Simulation summary

| Formula | Space group | Case | Theory | Result | experiment |
|---|---|---|---|---|---|
| CsPbBr3 | Cmcm | -1% uniaxial strain along [100] | DFT-HSE06 | computed minimum direct band gap 3.764 eV; E(ε) − E(0) 0.088 meV per atom; uniaxial tensile stress (negative in compression) -0.221 GPa | - |
| rhombohedral HgMg2S2Se | #160 | - | DFT-HSE06 | computed minimum direct band gap 1.616 eV | - |
| β-lutetium pyrosilicate | - | applied [001]–[010] shear of +1.12% | DFT-HSE06 | computed minimum direct band gap 6.506 eV; hole conductivity effective mass (directional harmonic mean) 2.535 m₀; E(ε) − E(0) 0.396 meV per atom; shearing stress (τ) 0.899 GPa | unstrained Lu2Si2O7 (C2/m): optical gap = 7.15 eV (10 K, exciton peak in synchrotron VUV luminescence excitation) |
| rhombohedral Mg2Cd5Se7 | #160 | - | r2SCANh | computed minimum direct band gap 1.960 eV | - |
| CsCN | Pmmn | - | DFT-HSE06 | computed minimum direct band gap 6.827 eV; Voigt–Reuss–Hill shear modulus 2.90 GPa; Hill Young's modulus E_H 8.04 GPa; Poisson's ratio (Voigt–Reuss–Hill average) 0.385; polycrystalline longitudinal sound velocity 2.376 km/s; polycrystalline shear wave velocity 1.027 km/s | - |
| orthorhombic carbon ditelluride (CTe2) | #60 | at 0.5 GPa | GW (G0W0@r2SCAN) | computed minimum direct band gap 1.910 eV | - |
| orthorhombic Cs2PbTe2 | #72 | under biaxial strain of +2.4% in the (001) plane | DFT-HSE06 | computed minimum direct band gap 2.088 eV; E(ε) − E(0) 4.791 meV per atom; mean in-plane stress (negative in compression) 0.527 GPa | - |
| C10H7N3 | P-1 | - | ωB97X | computed minimum direct band gap 8.191 eV | - |